DFT results

Formula & Space group & System & Theory & Remark & Result & experiment \\
\hline
Ti$_{3}$GaO(110) surface & Cmcm & 8.9 Å thick layer & HSE06 & - & calculated E$_{g}$ 0.00 eV & bulk Ti3GaO (Cmcm): band gap 0 eV (metallic, no gap) \\
Ca3LaZn8 & P3 & neutral Zn vacancy (site 3 of 4), 36-atom cell & LDA & - & average DOS within approximately ±0.4 eV of the Fermi level 0.525 states/eV per atom & - \\
LiNbO2 & P63/mmc & As substituting for O, 1 in 16 & HSE06 & - & calculated largest energy gap near the Fermi level 1.563 eV; calculated energy of the lowest unoccupied state relative to the highest occupied state 0.000 eV & - \\
Ni$_{5}$PtAl$_{2}$ & I4/mmm & - & EAM (force field) & - & Debye temperature from elastic constants 305.9 K & - \\
WPt$_{5}$ & Cmmm & - & HSE06 & doubtful: it includes the strain energy of another functional's geometry & formation enthalpy -0.25 eV per atom & - \\
Hf$_{2}$NbC$_{3}$(10-10) surface & P-3m1 & 5.6 Å thick layer & r²SCAN & doubtful: the average over energy may be far from the value at the Fermi level itself, and can even change the other way & average DOS within approximately ±0.2 eV of the Fermi level 0.308 states/eV per atom & - \\
CdHg$_{3}$Te$_{4}$ & R3m & neutral H interstitial defect (H$_\text{i}$), 32-atom cell, chemical potentials of the pure elements & PBEsol & doubtful & defect formation enthalpy ΔH$_{f}$ 1.11 eV & - \\
TiAlV$_{2}$C$_{4}$(010) surface & C2/m & 7.4 Å thick layer & LDA & doubtful: it includes the strain energy of another functional's geometry & E$_{surf}$ 3.61 J/m2 & - \\
KHSe$_{3}$ & P-1 & - & HSE06 & - & calculated smallest direct gap 1.716 eV & - \\
CaMg$_{6}$In$_{4}$ & P-6m2 & neutral In vacancy (V$_\text{In}$) (6-fold site), 33-atom cell, chemical potentials of the pure elements & r2SCAN+SOC & doubtful: it includes the strain energy of another functional's geometry & defect formation enthalpy ΔH$_{f}$ 0.99 eV & - \\
NbVN$_{2}$ & Imm2 & - & MACE-MPA-0 (machine-learned potential) & - & G$_{VRH}$ 124.3 GPa; E$_{VRH}$ 330.9 GPa; VRH Poisson's ratio 0.331; longitudinal acoustic velocity (polycrystalline average) 8.299 km s⁻¹; speed of sound (shear waves, polycrystal) 4.169 km s⁻¹; Debye temperature from elastic constants 646.6 K & - \\
stannite copper cadmium germanium selenide(100) surface & - & 5.7 Å thick layer & PBEsol & - & calculated E$_{g}$ 0.79 eV & bulk Cu2CdGeSe4 (α, stannite type, I-42m): band gap 1.2 eV \\
MoVSe4 & Pmma & - & r²SCAN & - & average DOS within approximately ±0.4 eV of the Fermi level 0.558 states/eV per atom & - \\
Nb5V & C2/m & Ta substituting for Nb (site 3 of 3), 1 in 20 & HSE06 & - & substitution energy 0.07 eV & - \\
ZrSnS3Te & P3m1 & neutral Li interstitial, 24-atom cell, from the pure elements & LDA & doubtful: it includes the strain energy of another functional's geometry & defect formation enthalpy ΔH$_{f}$ -1.86 eV & - \\
Ni$_{2}$As & Fm-3m & - & PBEsol & - & average DOS within approximately ±0.4 eV of the Fermi level 0.804 states/eV per atom & - \\
VMo2S4 & P-1 & W substituting for Mo, 1 in 8 & PBEsol & doubtful: the cells may differ in a second way, such as a distortion that only some of them made, so their differences needn't come from the stated change & average DOS within approximately ±0.4 eV of the Fermi level 0.489 states/eV per atom; largest on-site spin moment 1.441 μ_B & - \\
NiBi$_{4}$(100) surface & P4/nbm & 6.5 Å thick layer & LDA & - & workfunction 4.20 eV & - \\
Rb$_{2}$PdBr$_{2}$ClI & Amm2 & - & LAK & - & calculated E$_{g}$ 1.20 eV & - \\
Mo$_{6}$C$_{5}$ & C2/m & - & HSE06 & - & calculated E$_{g}$ 0.00 eV & - \\
Ga2MgSeSTe2 & P1 & - & r²SCAN & - & B$_{0}$ 35 GPa & - \\
Sn$_{2}$Ge$_{3}$S$_{2}$Se$_{3}$ & Cm & neutral Ge antisite on the Se site (Ge$_\text{Se}$) (site 3 of 3), 30-atom host supercell & PBEsol & - & average outward relaxation of the first-neighbor shell around the defect -0.122 angstrom; maximum host-atom displacement 0.185 angstrom & - \\
platinum(IV) sulfide & P6$_{3}$mc & sheet, 2 layers thick & LDA & - & calculated E$_{g}$ 0.92 eV & PtS2 (1T layered, P-3m1): band gap 1.03 eV (few layers, film, 3.8 nm, 77 K, STS) \\
WReSe$_{3}$S & - & sheet & r²SCAN & - & avg. NN distance r$_{NN}$ 2.468 angstrom; distance between the outermost atomic planes 3.513 angstrom; a-axis length 3.245 angstrom; b-axis length 5.691 angstrom; avg. distance from S to its 3 NNs 2.428 angstrom; avg. distance from Se to its 3 NNs 2.529 angstrom & - \\